Simulation summary

YSc3In2N6 [P3m1] | r2SCAN-L | calculated minimum direct energy gap 1.226 eV
alpha-SnS [#62], ε_[001] = +2%, uniaxial | HISS | calculated minimum direct energy gap 1.984 eV [measured: unstrained SnS (orthorhombic, Pnma): smallest direct gap 1.3 eV]
In3GaSe3S [R3m], at 3 GPa | r2SCAN+D3(BJ) | calculated minimum direct energy gap 0.951 eV
Cu2ZnGeTe4 [I-4], -2% uniaxial strain along [100] | r2SCAN+D3(BJ)-ATM (remark: doubtful: the gap is so narrow that the bands may be crossed or inverted) | calculated minimum direct energy gap 0.193 eV
In3GaP3Sb [R3m], -3% uniaxial strain along [1-100] | PBE0 | calculated minimum direct energy gap 1.221 eV | strain energy 7.303 meV per atom | uniaxial stress (tension positive) -2.911 GPa
TiTeSe2S2 [P-1] | HSE06+D3(BJ) | calculated minimum direct energy gap 0.459 eV
AgZnPO4 [I-4], +1.6% biaxial strain in the (001) plane, other dimensions held | DFT-PBEsol | calculated minimum direct energy gap 2.213 eV
K2AgRhH6 [P-3m1], on the lattice of Rb2AgRhH6 | GW (G0W0 from HSE06) | calculated minimum direct energy gap 4.529 eV
BeGePAs [#24] | DD-r2SCANH | calculated minimum direct energy gap 1.800 eV
C40 CrSi$_{2}$ | GW (G0W0 from HSE06) | calculated minimum direct energy gap 1.065 eV [measured: smallest direct gap 0.67 eV (optical absorption)]
rhombohedral NbKO$_{3}$ [#160], ε_[1-100] = +1%, uniaxial | SCAN (remark: doubtful: the cells may differ in a second way, such as a distortion that only some of them made, so their differences needn't come from the stated change) | calculated minimum direct energy gap 3.447 eV
ordered Sc$_{0.5}$Al$_{0.25}$Ga$_{0.25}$N [#12] | HISS | calculated minimum direct energy gap 3.432 eV | hole conductivity effective mass (directional harmonic mean) 0.649 m0 | Hill shear modulus 149.6 GPa | Young's modulus (Voigt–Reuss–Hill average) 374.5 GPa | VRH Poisson's ratio 0.251 | v$_{L}$ (polycrystal) 9.417 km/s
HgCd2Te3 [Pmn21] | GW (G0W0 from r2SCAN) | calculated minimum direct energy gap 0.763 eV
chalcopyrite CuInS2 [I-42d], -1.5% biaxial strain in the (001) plane | HSEsol | calculated minimum direct energy gap 1.091 eV [measured: unstrained CuInS2 (chalcopyrite, I-42d): band gap 1.5 eV]
NaCdPO4 [I-4] | r2SCAN0 | calculated minimum direct energy gap 6.538 eV
ThCs$_{2}$Br$_{5}$I [#107], ε_[100] = +0.8%, uniaxial | DFT-PBEsol | calculated minimum direct energy gap 3.627 eV
MgCu$_{2}$SiSe$_{2}$Te$_{2}$ [#5] | evGW0@r2SCAN | calculated minimum direct energy gap 1.530 eV
SnPbGe2Si8 [P1], +2.4% biaxial strain in the (010) plane, other dimensions held | MN15 | calculated minimum direct energy gap 1.998 eV
Li2PtH6 [Fm-3m] | DFT-HSE06 | calculated minimum direct energy gap 5.630 eV
CsGeBr$_{3}$ [#62] | DFT-r2SCAN | calculated minimum direct energy gap 3.048 eV
wurtzite ZnS [P63mc] | DD-r2SCANH | calculated minimum direct energy gap 3.908 eV [measured: band gap 3.91 eV (2H, 2 K, gap at Gamma)]
PdCsBr$_{3}$ [#12] | r2SCAN+D3(BJ)-ATM | calculated minimum direct energy gap 1.468 eV
Ca2LaNbO6 [C2/m] | DFT-HSE06 | calculated minimum direct energy gap 4.691 eV
InS [#58], (100)-plane biaxial strain: -3.6% | DFT-HSE06 (remark: doubtful: the result may owe much to the strain of another method's geometry) | calculated minimum direct energy gap 2.829 eV [measured: unstrained InS (orthorhombic, Pnnm): smallest direct gap 2.58 eV (single crystal, 10 K, optical absorption)]